{"formula": "trigonal CV2", "sg": "P-3m1", "case": "+2.25% equibiaxial strain in (0001)", "xc": "MACE-MPA-0 (machine-learned potential)", "remark": "without LO-TO splitting", "highest zone-center phonon frequency [cm-1]": 538}
{"formula": "orthorhombic MnCoPtNi", "sg": "Pmmm", "case": "-1.5% equibiaxial strain in (001)", "xc": "DFT (PBEsol)", "volume [Å³/atom]": 11.7}
{"formula": "tetragonal BaMnSb2", "sg": "I4/mmm", "case": "(001) plane strained biaxially by +3%, remaining dimensions unchanged", "xc": "DFT (LDA)", "largest spin moment on one atom [μB]": 3.697, "measured": "BaMnSb2 (I4/mmm): ordered moment 3.95 μB (for Mn, at 4 K, by neutron diffraction, on a single crystal)"}
{"formula": "HgMg3S2Se2", "sg": "P3m1", "case": "-3% biaxial strain in the (11-20) plane", "xc": "DFT (LDA)", "volume [Å³/atom]": 24.3}